1. CuNiTe2 in R-3m: PET-OMat-S (machine-learned potential) (remark: without LO-TO splitting) highest-frequency Γ mode without LO–TO splitting 181 cm⁻¹
2. AlCu2GaO4 in P-3m1: SevenNet-l3i5 (machine-learned potential) (remark: without LO-TO splitting) highest-frequency Γ mode without LO–TO splitting 760 cm⁻¹
3. zinc-blende ClCu in F-43m, [001] axis strained uniaxially by -2%: GFN1-xTB (tight binding) (remark: without LO-TO splitting) highest-frequency Γ mode without LO–TO splitting 220 cm⁻¹; vs experiment: unstrained ClCu (F-43m): highest zone-centre phonon = 166 cm⁻¹ (4.2 K, inelastic neutron scattering)
4. Cs2Mg3N2S in P6/mmm: PET-OMat-S (machine-learned potential) (remark: without LO-TO splitting) highest-frequency Γ mode without LO–TO splitting 834 cm⁻¹
5. Ag3Co3Sb2 in P4mm: PET-OMat-S (machine-learned potential) (remark: without LO-TO splitting) highest-frequency Γ mode without LO–TO splitting 201 cm⁻¹
6. rock-salt ClTl in Fm-3m: WC (remark: without LO-TO splitting) highest-frequency Γ mode without LO–TO splitting 92 cm⁻¹; vs experiment: ClTl (Pm-3m): zone-centre TO phonon = 63 cm⁻¹ (infrared reflectivity oscillator fit)
7. GaInBi2 in P3m1: PET-MAD-S 1.6 (machine-learned potential) (remark: without LO-TO splitting) highest-frequency Γ mode without LO–TO splitting 175 cm⁻¹
8. ZnSnO3 in R32: PBEsol (remark: without LO-TO splitting) highest-frequency Γ mode without LO–TO splitting 642 cm⁻¹
9. rock-salt YS in Fm-3m: MACE-MPA-0 (machine-learned potential) (remark: without LO-TO splitting) highest-frequency Γ mode without LO–TO splitting 240 cm⁻¹
10. Ga2SeTe in P-6m2, [1-100] axis strained uniaxially by -0.8%: PBE+D3(BJ) (remark: without LO-TO splitting) highest-frequency Γ mode without LO–TO splitting 293 cm⁻¹
11. Sr2MnVO6 in P4/mmm: PET-OMat-S (machine-learned potential) (remark: without LO-TO splitting) highest-frequency Γ mode without LO–TO splitting 617 cm⁻¹
12. wurtzite MgTe in P63mc: MACE-MPA-0+D3(BJ) (machine-learned potential) (remark: without LO-TO splitting) highest-frequency Γ mode without LO–TO splitting 255 cm⁻¹
13. MgO2Zn in P4/mmm, -2.25% biaxial strain parallel to (100), zero out-of-plane strain: PBE (remark: without LO-TO splitting) highest-frequency Γ mode without LO–TO splitting 532 cm⁻¹
14. C2NbTi in P4/mmm, under 3 GPa: MACE-MPA-0 (machine-learned potential) (remark: without LO-TO splitting) highest-frequency Γ mode without LO–TO splitting 578 cm⁻¹
15. MoS2Se2W in P-6m2: GFN1-xTB (tight binding) (remark: without LO-TO splitting) highest-frequency Γ mode without LO–TO splitting 436 cm⁻¹
16. Al3O6Sc in R3: r²SCAN (remark: without LO-TO splitting) highest-frequency Γ mode without LO–TO splitting 732 cm⁻¹
17. Li5NaP2 in P3m1, (0001) in-plane biaxial strain of +1%: PBEsol (remark: without LO-TO splitting) highest-frequency Γ mode without LO–TO splitting 455 cm⁻¹
18. AlAu in Fd-3m: PBEsol (remark: without LO-TO splitting) highest-frequency Γ mode without LO–TO splitting 213 cm⁻¹
19. B2 RuAl in Pm-3m: rev-vdW-DF2 (remark: without LO-TO splitting) highest-frequency Γ mode without LO–TO splitting 308 cm⁻¹
20. As4O3S3 in C2: MACE-MPA-0+D3(BJ) (machine-learned potential) (remark: without LO-TO splitting) highest-frequency Γ mode without LO–TO splitting 676 cm⁻¹
21. K2PbSnCl6 in P4/mmm: PET-OMat-S (machine-learned potential) (remark: without LO-TO splitting) highest-frequency Γ mode without LO–TO splitting 237 cm⁻¹
22. Al2As2PSb in Cm: PET-MAD-S 1.6 (machine-learned potential) (remark: without LO-TO splitting) highest-frequency Γ mode without LO–TO splitting 420 cm⁻¹
23. Ag3InGa2C3 in P-62m: PET-MAD-S 1.6 (machine-learned potential) (remark: without LO-TO splitting) highest-frequency Γ mode without LO–TO splitting 697 cm⁻¹
24. In4AsSb3 in Amm2, on the lattice of Ga4AsSb3: PET-OMAD-S (machine-learned potential) (remark: without LO-TO splitting) highest-frequency Γ mode without LO–TO splitting 269 cm⁻¹